Simulation summary

orthorhombic Zr4In2AlGa [Cmmm], (001) plane strained biaxially by +1%; r2SCAN+D3(BJ); volume per atom 20.5 Å^3/atom
monoclinic Ag2HgGeSSe3 [Cm]; PET-OMAD-S+D3(BJ) (machine-learned potential); volume per atom 23.8 Å^3/atom
monoclinic Sr3Zn6Al3SiGe2 [C2]; PET-OMat-S (machine-learned potential); volume per atom 20.5 Å^3/atom
orthorhombic VW3 [Immm]; SevenNet-l3i5 (machine-learned potential); volume per atom 15.5 Å^3/atom
Hg3ZnS4 [Amm2]; GGA-PBEsol; volume per atom 23.8 Å^3/atom
tetragonal CdIn8 [I4/mmm]; r²SCAN; volume per atom 25.8 Å^3/atom
tetragonal PbTaNO2 [P4/mmm]; rSCAN; volume per atom 13.3 Å^3/atom
tetragonal HfTaO4 [P-421m]; r²SCAN; volume per atom 12.1 Å^3/atom
marcasite-type nickel diarsenide; r2SCAN+rVV10; volume per atom 16.1 Å^3/atom [measured: volume 16.29 Å³/atom (diffraction)]
In4N2PAs [Pmm2], at 4.5 GPa; r²SCAN; volume per atom 19.9 Å^3/atom
thoreaulite (Ta2SnO6), +2% axial strain in the [010] direction; PET-OMAD-S+D3(BJ) (machine-learned potential); volume per atom 12.6 Å^3/atom [measured: unstrained Ta2SnO6 (Cc): volume 12.85 Å³/atom (diffraction)]
B2 TiRu [Pm-3m], -0.75% uniaxial strain along [111]; GGA-PBEsol; volume per atom 14.1 Å^3/atom [measured: unstrained TiRu (Pm-3m): volume 14.42 Å³/atom (diffraction)]
hexagonal CeNiMg [P-62m]; GGA-PBEsol; volume per atom 19.6 Å^3/atom
rhombohedral Lu4Si3GeO14 [R-3m]; MACE-MPA-0 (machine-learned potential); volume per atom 10.2 Å^3/atom
tetragonal Ni2Al3 [I4/mmm]; PET-OMat-S (machine-learned potential); volume per atom 12.8 Å^3/atom
monoclinic ZrSeTe [P21/m]; rev-vdW-DF2; volume per atom 28.1 Å^3/atom